First-principles data

| Formula | Space group | Case | Method | Remark | Result | lab value |
|---|---|---|---|---|---|---|
| PbSnSeTe | R3m | Bi substituting for Te, 1 in 7 | PET-OMAD-S (machine-learned potential) | - | substitutional energy 1.08 eV | - |
| BaCdAsF | P4/nmm | - | PBE0@PBE | - | calculated energy gap 2.35 eV | - |
| C49 ZrSi$_{2}$ | - | - | SevenNet-0 (machine-learned potential) | - | formation energy per atom -0.65 eV atom⁻¹ | formation enthalpy -159.41 kJ/mol, or -0.55073 eV/atom (298 K) |
| AlInO3 | R3c | - | mBJ | - | average electron effective mass 0.37 mₑ | - |
| Ga$_{4}$PN$_{3}$ | P$\bar{4}$3m | - | r2SCAN meta-GGA | - | a 4.746 Å | - |
| MgHgTe2 | R3m | (11-20) surface, 9.2 Å film | rVV10 | - | ionization energy 5.40 eV | - |
| LiAlS$_{2}$ | R3m | (11$\bar{2}$0) facet, slab thickness = 11.3 Å | HSE06 hybrid DFT | - | ionization energy 6.63 eV | - |
| InGaAl2O6 | Cm | Si substituting for In, 1 in 4 | DFT (PBEsol) | - | a 12.28 Å; unit-cell parameter b 3.040 Å; c 5.838 Å; average distance from the dopant site to its 6 nearest neighbors 1.833 Å; change in cell volume per atom -2.367 % | - |
| YInAl$_{4}$N$_{6}$ | Cm | - | r2SCAN meta-GGA | - | a 5.694 Å; unit-cell parameter b 9.940 Å; c 5.145 Å; crystal density 4.513 g/cc; average nearest-neighbor distance ⟨d$_{NN}$⟩ 1.939 Å; average nearest-neighbor distance around In (CN = 4) 2.195 Å | - |
| AlIn$_{3}$Sb$_{3}$N | R3m | - | DFT (PBEsol) | - | volume 27.0 Å³ per atom | - |
| Li$_{3}$LaPSb | P3m1 | - | DFT (PBE) | - | calculated largest eigenvalue gap in the neighborhood of the Fermi level 0.348 eV; calculated energy of the lowest unoccupied state relative to the highest occupied state 0.348 eV | - |
| InGaPAs | Pmm2 | - | rev-vdW-DF2 | - | calculated energy gap 0.00 eV | - |
| 3R-NbSe2 | R3m | sheet, 3 layers | DFT-LDA | - | vacuum work function 5.95 eV | NbSe2 (P63/mmc): work function 5.9 eV |
| TaSiC$_{2}$ | P6$_{3}$mc | (10$\bar{1}$0) facet, slab thickness = 5.5 Å | DFT (PBE) | - | calculated minimum direct energy gap 0.291 eV | - |
| Hf3InN4 | Pm-3m | neutral Hf vacancy, 32-atom cell, from the pure elements | r2SCAN meta-GGA | doubtful | defect formation energy 1.15 eV | - |
| Mg2Zn2SiGeO8 | Imm2 | - | DFT-LDA | doubtful: it includes the strain energy of another functional's geometry | formation energy referenced to the Imma phases of MgZnSiO$_{4}$ and MgZnGeO$_{4}$ 2.791 meV/atom | - |
| Ta$_{3}$AlC$_{2}$ | P6$_{3}$/mmc | zinc substituting for aluminum (Zn$_\text{Al}$), 25% Zn substitution | DFT (PBE) | - | average DOS within approximately ±0.4 eV of the Fermi level 0.283 states/eV per atom | - |
| HfTiSe4 | I41/amd | (110) surface, 9.3 Å film | DFT (PBEsol) | - | ionization energy 5.96 eV | - |
| GaAl2N3 | P3m1 | Sn substituting for Al (site 2 of 2), 1 in 8 | DFT (PBEsol) | - | a 3.166 Å; c 7.754 Å; average distance from the dopant site to its 4 nearest neighbors 2.092 Å; change in cell volume per atom 4.123 % | - |
| BiSbSe$_{2}$Te | - | two-dimensional (2D) nanosheet | RPBE+D3 | - | electron affinity χ 4.49 eV | - |
| HfZr | P$\bar{6}$m2 | (11$\bar{2}$0) facet, slab thickness = 4.8 Å | WC | - | vacuum work function 3.38 eV | - |
| beta-Ga$_{2}$O$_{3}$ | - | (1 0 0) facet, slab thickness = 12.1 Å | PBE+D4 | doubtful: it includes the strain energy of another functional's geometry | γ$_{surf}$ 0.87 J/m^2 | - |
| AgAl | R-3m | - | PET-MAD-S 1.6 (machine-learned potential) | - | formation energy per atom -0.04 eV atom⁻¹ | - |
| InAlPAs | Cc | (0 1 0) facet, slab thickness = 4.1 Å | RPBE | - | calculated energy gap 1.98 eV | - |